{"compound": "K2GeCl6", "space_group": "I4/m", "method": "HSE", "calculated Eg [eV]": 3.35}
{"compound": "Y2AgSn", "space_group": "Amm2", "method": "r²SCAN", "crystal density [g/cc]": 6.311, "nearest-neighbor distance averaged over all atoms [Å]": 3.016, "lattice parameter a [Å]": 4.448, "lattice constant b [Å]": 4.224, "unit-cell parameter c [Å]": 11.33, "⟨d⟩ from the Sn site to its 9 NNs [Å]": 3.121}
{"compound": "Sn4SiGe3", "space_group": "Pmm2, #25", "method": "GGA-PBEsol", "volume [Å3/atom]": 28.1}
{"compound": "Hf2Ta2CN3", "space_group": "P3m1, #156", "system": "on the lattice of Hf2Zr2CN3", "method": "HISS", "calculated Eg [eV]": 0.00}
{"compound": "Mg-Zn-Ga compound Mg4ZnGa", "space_group": "P4/mmm, #123", "method": "WC", "calculated Eg [eV]": 0.00}
{"compound": "Ba2LuSbO6", "space_group": "Fm-3m, #225", "method": "DSH", "calculated Eg [eV]": 6.77}
{"compound": "Cs2CaCd2Te4", "space_group": "C2/m", "method": "r²SCAN", "electron effective mass m* [m0]": 0.42}
{"compound": "CsBeBrCl2", "space_group": "Cc, #9", "method": "r²SCAN", "lowest zone-center optical phonon frequency (negative if imaginary) [cm^-1]": 32.54, "direction-averaged optical dielectric constant": 2.555, "long-wavelength index of refraction (isotropic average)": 1.599}
{"compound": "iron cobalt boride (FeCoB2)", "space_group": "Imm2, #44", "method": "GGA-PBEsol", "polycrystalline transverse sound velocity [km/s]": 4.011, "Debye temperature from elastic wave velocities [K]": 662.1}
{"compound": "indium aluminum nitride (In2AlN3)", "space_group": "P-3m1, #164", "system": "-0.8% biaxial strain in the (0001) plane", "method": "HSE", "calculated lowest direct band-gap energy E_dir [eV]": 2.349}
{"compound": "Ru2CO", "space_group": "I41/amd, #141", "method": "SG4", "electronic density of states near the Fermi level (within about 0.2 eV) [states/eV per atom]": 0.937}
{"compound": "cadmium tin telluride (CdSn4Te5)", "space_group": "I4/mmm, #139", "method": "HSE", "formation energy from the elements [eV per atom]": -0.29}
{"compound": "V-Ni compound VNi5", "space_group": "C2/m, #12", "system": "+0.5% uniaxial strain along [001]", "method": "MEAM (force field)", "remark": "without LO-TO splitting", "highest Γ-point phonon frequency [cm^-1]": 441}
{"compound": "lithium cerium sulfide (LiCeS2)", "space_group": "R-3m, #166", "method": "HSE", "largest single-site spin moment (m_max) [μ_B]": 0.982}
{"compound": "ZrP2O6F2", "space_group": "P-3m1", "system": "+3% biaxial strain in the (0001) plane", "method": "r²SCAN+D3(BJ)", "lattice parameter a [Å]": 5.624, "crystal density [g/cc]": 3.216, "nearest-neighbor distance averaged over all atoms [Å]": 1.575, "shortest O–X distance (X in the first shell) [Å]": 1.516, "longest O bond length in the first coordination shell [Å]": 1.516, "(0001) out-of-plane strain [%]": -6.792}
{"compound": "Cd4Hg3S6Se", "space_group": "R3m", "method": "Stillinger-Weber (force field)", "B0 [GPa]": 62}
{"compound": "CaYAgIn", "space_group": "F-43m", "method": "r²SCAN+rVV10", "formation energy from the elements [eV per atom]": -0.47}
{"compound": "CdGaPSe", "space_group": "R3m, #160", "method": "WC", "harmonic mean of the directional hole effective masses [m0]": 0.133}
{"compound": "mercury hafnium nitride (HgHfN2)", "space_group": "R-3m, #166", "method": "r²SCAN", "crystal density [g/cc]": 11.30, "nearest-neighbor distance averaged over all atoms [Å]": 2.086, "lattice parameter a [Å]": 3.333, "unit-cell parameter c [Å]": 18.66, "⟨d⟩ from the Hg site to its 2 NNs [Å]": 2.048}
{"compound": "bismuth niobium oxide (BiNbO4)", "space_group": "I41/amd, #141", "experiment": "BiNbO4 (P-1): volume 13.55 Å³/atom (diffraction)", "method": "GGA-PBEsol", "volume [Å3/atom]": 15.5}
{"compound": "barium lutetium telluride (BaLuTe2)", "space_group": "R-3m, #166", "method": "r²SCAN", "formation energy from the elements [eV per atom]": -1.68}
{"compound": "Sn5SSe2Te2", "space_group": "I4mm, #107", "method": "GGA-PBEsol", "formation energy from the elements [eV per atom]": -0.35}
{"compound": "gold aluminum telluride (AuAlTe2)", "space_group": "R-3m, #166", "method": "PET-OMat-S+D3(BJ) (machine-learned potential)", "formation energy from the elements [eV per atom]": -0.14}
{"compound": "titanium telluride (TiTe2)", "space_group": "P63mc, #186", "method": "HSE06+D3(BJ)", "lowest zone-center optical phonon frequency (negative if imaginary) [cm^-1]": 32.15}
{"compound": "wurtzite CdSe", "experiment": "band gap 1.74 eV (hexagonal)", "method": "HSE", "calculated Eg [eV]": 1.58}
{"compound": "double perovskite LiLa2NbO6", "method": "r²SCAN+rVV10", "calculated lowest direct band-gap energy E_dir [eV]": 4.032}
{"compound": "InGaB2Sb4", "space_group": "Amm2, #38", "method": "GGA-PBEsol", "arithmetic mean of the Voigt and Reuss shear moduli [GPa]": 32.04, "Young's modulus (Voigt–Reuss–Hill average) [GPa]": 82.71, "Hill-averaged Poisson ratio": 0.291, "empirically predicted hardness HV [GPa]": 4.838, "vL (polycrystal) [km/s]": 4.265, "polycrystalline transverse sound velocity [km/s]": 2.317}
{"compound": "BeHg3TeS3", "space_group": "R3m", "system": "-2.4% uniaxial strain along [1-100]", "method": "GGA-PBEsol", "ΔE vs. the undeformed cell [meV/atom]": 2.111, "uniaxial stress (+ tensile, − compressive) [GPa]": -1.138}
{"compound": "scandium aluminum nitride (ScAl2N3)", "space_group": "P-6m2, #187", "system": "+1.5% uniaxial strain along [1-100], other dimensions held", "method": "r²SCAN", "ΔE vs. the undeformed cell [meV/atom]": 2.082, "uniaxial stress (+ tensile, − compressive) [GPa]": 4.247}
{"compound": "Ti2Pt2Cu2InAl", "space_group": "P-4m2, #115", "method": "LDA", "remark": "doubtful: it includes the strain energy of another functional's geometry", "formation energy from the elements [eV per atom]": -0.61}
{"compound": "tungsten arsenide (WAs2)", "space_group": "P63/mmc, #194", "method": "HSE12s", "volume [Å3/atom]": 18.8}
{"compound": "Sc-Ni-Zn compound ScNiZn4", "space_group": "P-6m2, #187", "method": "OFR2", "calculated Eg [eV]": 0.00}